DFT results

When a neutral Li interstitial in ScInN2 (space group Pmmm) (24-atom cell) is calculated with DFT-HSE06, the computed widest gap near the Fermi level is 2.043 eV and the computed gap between filled and empty levels is 0.000 eV.

When a Vac$_\text{Cr}^{0}$ center in tetragonal lithium chromium fluoride Li$_{2}$CrF$_{6}$ (space group P4$_{2}$/mnm) (36-atom cell) is calculated with DFT-PBEsol (remark: doubtful: the cell, or its vacuum, may be too small for this result), the computed widest gap near the Fermi level is 0.564 eV.

When monoclinic PbGeP$_{2}$O$_{8}$ (space group C2/c) is calculated with DD-RSH-CAM, the computed widest gap near the Fermi level is 7.709 eV and the computed gap between filled and empty levels is 7.709 eV.

We ran DFT-HSE06 on a Cl$_\text{F}$ center in B2 potassium fluoride (1 in 16) and found that its computed widest gap near the Fermi level is 7.934 eV and its computed gap between filled and empty levels is 7.934 eV. Experiment gives undoped KF (Fm-3m) a band gap of 10.8 eV.

We ran r²SCANh on tetragonal indium tin telluride In$_{2}$SnTe (space group I$\bar{4}$2d) (remark: doubtful) and found that its computed widest gap near the Fermi level is 0.394 eV and its computed gap between filled and empty levels is 0.394 eV.

We ran DFT-PBEsol on a Te$_\text{Al}$ center in chalcopyrite copper aluminum disulfide (space group I$\bar{4}$2d) (1 in 8) and found that its computed widest gap near the Fermi level is 0.468 eV and its computed gap between filled and empty levels is 0.000 eV. As measured, undoped CuAlS2 (chalcopyrite, I-42d) has a band gap of 3.5 eV.

When a Se$_\text{I}$ center in a sheet of CaI$_{2}$ (calcium iodide) (1 in 24) is calculated with HISS, the computed widest gap near the Fermi level is 3.131 eV, the computed gap between filled and empty levels is 2.314 eV, the net spin moment of the cell is 1 μB and the largest spin moment on one atom is 0.707 μB.

We ran DFT-HSE06 on trigonal Mg$_{6}$La$_{3}$Zn$_{3}$AsP$_{8}$ (space group P321) (far pair) and found that its computed widest gap near the Fermi level is 1.132 eV and its computed gap between filled and empty levels is 1.132 eV.

When a neutral Y vacancy (site 1 of 2) in Y2VAsO8 (space group I-4m2) (36-atom cell) is calculated with DFT-HSE06, the computed widest gap near the Fermi level is 2.837 eV, the computed gap between filled and empty levels is 0.000 eV, the net spin moment of the cell is 3 μB and the largest spin moment on one atom is 0.450 μB.

We ran DFT-HSE06 on a neutral H interstitial in CdZn2SSe2 (space group I-4m2) (30-atom cell) and found that its computed widest gap near the Fermi level is 1.316 eV, its computed gap between filled and empty levels is 0.510 eV, its net spin moment of the cell is 1 μB and its largest spin moment on one atom is 0.149 μB.

When a Mn$_\text{i}^{0}$ center in monoclinic Na$_{2}$MnSiO$_{4}$ (sodium manganese silicate) (space group Pc) (32-atom cell) is calculated with DFT-r2SCAN, the computed widest gap near the Fermi level is 0.438 eV and the computed gap between filled and empty levels is 0.000 eV.

We ran B3LYP on a Bi$_\text{Co}$ center in cubic Co$_{4}$B$_{6}$O$_{13}$ (space group I$\bar{4}$3m) (1 in 8) (remark: not the ground state) and found that its computed widest gap near the Fermi level is 2.616 eV, its net spin moment of the cell is 20 μB and its largest spin moment on one atom is 2.603 μB.

We ran HISS on Ag2CdSnS2Se2 (space group Fmm2) and found that its computed widest gap near the Fermi level is 1.421 eV and its computed gap between filled and empty levels is 1.421 eV.

When monoclinic CdZnSiO$_{4}$ (space group Cm) is calculated with DD-RSH-CAM, the computed widest gap near the Fermi level is 4.674 eV and the computed gap between filled and empty levels is 4.674 eV.

We ran r²SCANh+SOC on an Au$_\text{K}^{0}$ center in orthorhombic rubidium potassium gold phosphide RbKAuP (space group Ama2) (32-atom cell) and found that its computed widest gap near the Fermi level is 1.602 eV and its computed gap between filled and empty levels is 1.602 eV.

We ran DD-r²SCANH on a Nb$_\text{Ta}$ center in cubic thallium tantalum sulfide Tl$_{3}$TaS$_{4}$ (space group I$\bar{4}$3m) (1 in 4) and found that its computed widest gap near the Fermi level is 3.604 eV and its computed gap between filled and empty levels is 3.604 eV. As measured, undoped Tl3TaS4 (I-43m) has a band gap of 2.7 eV (optical absorption edge).